Simulation summary

Crystal  Symmetry  System  Functional  Remark  Result  measured
InBPAs  P3m1  -  DFT-PBE  -  a-axis lattice constant 3.663 Å; lattice parameter c 6.650 Å; volumetric mass density 4.976 g/cc; mean nearest-neighbour distance 2.229 Å  -
NiMn  P4/mmm  -1.5% axial strain in the [001] direction  MEAM (force field)  -  V/N 11.7 Å³/atom  unstrained NiMn (P4/mmm): volume = 11.89 Å³/atom (diffraction)
zinc-blende AlP  F-43m  -  DFT-PBE  -  V/N 20.9 Å³/atom  -
In₂PAs  P-4m2  -  PBE0  -  computed electronic band gap 1.43 eV  -
VSe  P6₃/mmc  cell parameters taken from NiSe  DFT-PBE  -  computed electronic band gap 0.00 eV  -
PbCdS₂O₆  Pm  -  DFT-PBEsol  -  formation energy from the elements -1.30 eV/atom  -
Ga₄Se₃S  P3m1  +3.6% shear deformation between [11-20] and [0001]  CHGNet 0.3.0+D3(BJ) (machine-learned potential)  -  strain-induced change in total energy 0.347 meV atom⁻¹; shear stress σ_s 0.136 GPa  -
VMn₂Al  Pm-3m  -  MACE-MPA-0 (machine-learned potential)  -  bulk modulus 165 GPa  -
inverse Heusler Mn2CoAl  F-43m  +0.8% biaxial strain in the (001) plane  PBE0  doubtful  net magnetic moment μ 0.50 Bohr magnetons per atom  unstrained Mn2CoAl (F-43m): saturation moment per atom = 0.5 μB (polycrystal, 5 K, SQUID magnetometry)
Ga  I-43d  +3% uniaxial strain along [110], other dimensions held  PET-OMat-S (machine-learned potential)  -  strain-induced change in total energy -0.615 meV atom⁻¹; uniaxial stress σ (positive in tension) 0.545 GPa  -
Ga₂AlP₃  P3m1  -1% axial strain in the [0001] direction  DFT (LDA)  -  V/N 20.0 Å³/atom  -
PtS₂  P-3m1  -  PET-MAD-S 1.6+D3(BJ) (machine-learned potential)  doubtful: it relaxed to a cell whose proportions differ from the given one's by over 8%; without LO-TO splitting  highest optical phonon frequency at Γ 352 cm⁻¹  PtS2 (P-3m1): highest zone-centre phonon = 343 cm⁻¹ (film, Raman)
Nb3AsP2  Cm  Cm order with 42% unlike pairs  DFT-PBEsol  -  average DOS within approximately ±0.4 eV of the Fermi level 0.288 states/eV per atom  -
KLaSn₂O₆  P4/mmm  -  DFT-r2SCAN  doubtful  m_h* (harmonic average over directions) 2.095 m_0  -
MnCo2Ni  P4/mmm  -  DFT-PBEsol  -  computed electronic band gap 0.00 eV  -
Mo₂S₃Se  P3m1  +1.2% shear deformation between [11-20] and [0001]  GFN1-xTB (tight binding)  doubtful: it relaxed to a cell whose proportions differ from the given one's by over 8%  m_h* (harmonic average over directions) 1.214 m_0; strain-induced change in total energy 0.055 meV atom⁻¹; shear stress σ_s 0.080 GPa  -
SiSn  Imm2  -  GFN1-xTB (tight binding)  -  V/N 27.1 Å³/atom  -
BiYO₂Te  I4mm  -  DFT-r2SCAN  -  computed electronic band gap 1.22 eV  -
LaPtSn  F-43m  -  PET-OMat-S (machine-learned potential)  -  formation energy from the elements -0.94 eV/atom  -
AlAs  -  -0.75% axial strain in the [111] direction  GW (G0W0@PBE)  -  computed electronic band gap 1.96 eV  unstrained AlAs (zinc blende, F-43m): band gap = 2.1 eV (photoresponse of surface barrier contact)
InGaO₃  R-3  +1.6% axial strain in the [0001] direction  GW (G0W0@PBE)  -  computed electronic band gap 3.08 eV  unstrained InGaO3 (β-Ga2O3 type, C2/m): band gap = 3.3 eV (approximate)
K₂AgMnF₆  Fm-3m  -  PBE+U  -  formation energy from the elements -2.62 eV/atom  -
VNbS4  I-4m2  -  DFT-PBE  -  computed electronic band gap 0.00 eV  -
Sn₃GeO₄  Cm  -  GW (G0W0@PBE)  doubtful: the cell's symmetry or starting geometry may have kept it from a lower structure  computed electronic band gap 1.78 eV  -